Simulation summary

Q: What does PBEsol give for WNb$_{2}$Mo$_{3}$Co$_{7}$ (space group R3m)?
A: The lattice constant a is 4.725 Å, the lattice constant c is 25.34 Å, the density is 10.88 g/cm³ and the mean distance to the nearest neighbour is 2.465 Å.

Q: What does PBE+U give for RbCo$_{2}$F$_{5}$ (space group Imma)?
A: The lattice constant a is 6.318 Å, the lattice constant b is 7.525 Å and the lattice constant c is 10.69 Å.

Q: What does r²SCAN give for Ag$_{2}$PdSn (space group Pm) (-0.5% biaxial strain parallel to (100))?
A: The lattice constant a is 5.211 Å, the lattice constant b is 4.702 Å, the lattice constant c is 5.788 Å, the density is 10.33 g/cm³, the mean distance to the nearest neighbour is 2.816 Å and the shortest distance from Sn to its first shell of neighbours is 2.785 Å.

Task: estimate the rVV10 result for InGa$_{3}$N$_{3}$Sb (space group P3m1) (-1.6% biaxial strain parallel to (0001)).
Answer: lattice constant a 3.194 Å, lattice constant c 14.68 Å, density 6.247 g/cm³, mean distance to the nearest neighbour 2.099 Å, shortest distance from In to its first shell of neighbours 2.268 Å and longest distance from In to its first shell of neighbours 2.268 Å

Q: What does r²SCAN give for ScCu$_{2}$InO$_{4}$ (space group C2/m) (uniaxial strain ε = +1.5% along [001])?
A: The lattice constant a is 11.62 Å, the lattice constant b is 3.255 Å, the lattice constant c is 5.764 Å, the density is 5.421 g/cm³, the mean distance to the nearest neighbour is 1.911 Å and the shortest distance from In to its first shell of neighbours is 2.176 Å.

Task: estimate the PBEsol result for Sr$_{2}$TiNbO$_{6}$ (space group I4/m) (+3% biaxial strain parallel to (001)).
Answer: lattice constant a 5.747 Å, lattice constant c 7.812 Å, density 5.304 g/cm³, mean distance to the nearest neighbour 2.149 Å, shortest distance from Ti to its first shell of neighbours 1.935 Å and longest distance from Ti to its first shell of neighbours 2.029 Å

Q: What does PBEsol give for GeSi$_{2}$ (space group P3m1)?
A: The lattice constant a is 3.892 Å, the lattice constant c is 9.531 Å, the density is 3.421 g/cm³ and the mean distance to the nearest neighbour is 2.373 Å.

Task: estimate the PBE result for CoNiPBr (space group P3m1).
Answer: lattice constant a 3.391 Å, lattice constant c 7.204 Å, density 5.289 g/cm³ and mean distance to the nearest neighbour 2.244 Å

Task: estimate the PBE result for In2GaAlO6 (space group Cm) (-0.8% uniaxial strain along [010]).
Answer: lattice constant a 12.68 Å, lattice constant b 3.212 Å, lattice constant c 6.028 Å, density 5.770 g/cm³, mean distance to the nearest neighbour 1.932 Å and shortest distance from O to its first shell of neighbours 1.805 Å

Q: What does PBE give for NbW2IrO8 (space group Cmmm)?
A: The lattice constant a is 6.924 Å, the lattice constant b is 6.973 Å, the lattice constant c is 5.719 Å, the density is 9.390 g/cm³ and the mean distance to the nearest neighbour is 1.988 Å.

Task: estimate the PBEsol result for Ag$_{6}$InSn (space group P4/mmm).
Answer: lattice constant a 4.156 Å, lattice constant c 8.315 Å, density 10.18 g/cm³, mean distance to the nearest neighbour 2.932 Å, shortest distance from In to its first shell of neighbours 2.930 Å and longest distance from In to its first shell of neighbours 2.939 Å

Q: What does PBE+U give for Ag$_{2}$FeC$_{2}$O$_{6}$ (space group R-3)?
A: The lattice constant a is 5.088 Å and the lattice constant c is 17.42 Å.

Task: estimate the PBE+U result for Co$_{2}$SiO$_{4}$ (dicobalt silicate) (space group P2$_{1}$/c).
Answer: lattice constant a 6.058 Å, lattice constant b 4.822 Å, lattice constant c 10.37 Å and β of the conventional cell 90.40 °

Task: estimate the PBE result for gamma-TiCu (space group P4/nmm).
Answer: lattice constant a 3.128 Å, lattice constant c 5.921 Å, density 6.388 g/cm³, mean distance to the nearest neighbour 2.609 Å, shortest distance from Ti to its first shell of neighbours 2.644 Å and longest distance from Ti to its first shell of neighbours 3.157 Å
In the lab, it shows a = 3.11, c = 5.89 Å (γ, B11). In the lab, TiCu (amorphous) shows a density of 6.25 g/cm³.

Q: What does r²SCAN give for In$_{4}$B$_{4}$As$_{3}$Sb$_{5}$ (space group Pmm2)?
A: The lattice constant a is 3.967 Å, the lattice constant b is 3.984 Å, the lattice constant c is 24.12 Å, the density is 5.820 g/cm³, the mean distance to the nearest neighbour is 2.394 Å and the shortest distance from Sb to its first shell of neighbours is 2.345 Å.

Q: What does r²SCAN give for cubic K2SnCl6 (space group Fm-3m)?
A: The lattice constant a is 9.998 Å, the density is 2.722 g/cm³ and the mean distance to the nearest neighbour is 2.684 Å.
When K2SnCl6 (Fm-3m) is measured, a = 9.98 Å (K2PtCl6 type) and the density is 2.71 g/cm³ (cubic).

Q: What does PBEsol give for MgTe$_{3}$ (space group P-42$_{1}$m) (-3% biaxial strain parallel to (001))?
A: The lattice constant a is 7.538 Å, the lattice constant c is 4.493 Å, the density is 5.296 g/cm³, the mean distance to the nearest neighbour is 2.810 Å, the shortest distance from Mg to its first shell of neighbours is 2.793 Å and the longest distance from Mg to its first shell of neighbours is 2.793 Å.

Q: What does PBEsol give for W3Re (space group R-3m)?
A: The lattice constant a is 8.864 Å, the lattice constant c is 2.723 Å, the density is 19.84 g/cm³ and the mean distance to the nearest neighbour is 2.715 Å.

Task: estimate the r²SCAN result for Ti$_{2}$WSi$_{2}$Ge$_{4}$ (space group C2) (uniaxial strain ε = +1.6% along [010]).
Answer: lattice constant a 4.812 Å, lattice constant b 8.508 Å, lattice constant c 6.611 Å, density 7.684 g/cm³, mean distance to the nearest neighbour 2.595 Å and shortest distance from W to its first shell of neighbours 2.600 Å

Task: estimate the r²SCAN result for Sn$_{2}$Si$_{4}$C$_{3}$Ge$_{3}$ (space group Cm) (-1.2% biaxial strain parallel to (010)).
Answer: lattice constant a 18.87 Å, lattice constant b 3.595 Å, lattice constant c 5.948 Å, density 4.970 g/cm³, mean distance to the nearest neighbour 2.077 Å and shortest distance from C to its first shell of neighbours 1.884 Å

Task: estimate the PBE result for GeWO$_{5}$ (space group I4mm) (at 8 gigapascals).
Answer: lattice constant a 5.064 Å, lattice constant c 8.522 Å, density 5.114 g/cm³ and mean distance to the nearest neighbour 1.789 Å

Q: What does PBEsol give for PdCoO$_{2}$ delafossite?
A: The lattice constant a is 2.814 Å, the lattice constant c is 17.62 Å, the density is 8.139 g/cm³, the mean distance to the nearest neighbour is 1.909 Å, the shortest distance from O to its first shell of neighbours is 1.884 Å and the longest distance from O to its first shell of neighbours is 1.981 Å.
As measured, PdCoO2 (R-3m) has a = 2.83, c = 17.73 Å (3R delafossite, 300 K).

Q: What does PBE give for cinnabar-type CdTe (space group P3121) (+0.75% biaxial strain in the (0001) plane)?
A: The lattice constant a is 4.634 Å, the lattice constant c is 10.38 Å, the density is 6.196 g/cm³, the mean distance to the nearest neighbour is 2.888 Å, the shortest distance from Te to its first shell of neighbours is 2.888 Å and the longest distance from Te to its first shell of neighbours is 2.894 Å.
Experiment gives unstrained CdTe (F-43m) a density of 5.86 g/cm³ (300 K).

Task: estimate the PBE result for NbWCN (space group P3m1).
Answer: lattice constant a 2.963 Å, lattice constant c 17.22 Å, density 11.52 g/cm³, mean distance to the nearest neighbour 2.194 Å, shortest distance from N to its first shell of neighbours 2.161 Å and longest distance from N to its first shell of neighbours 2.329 Å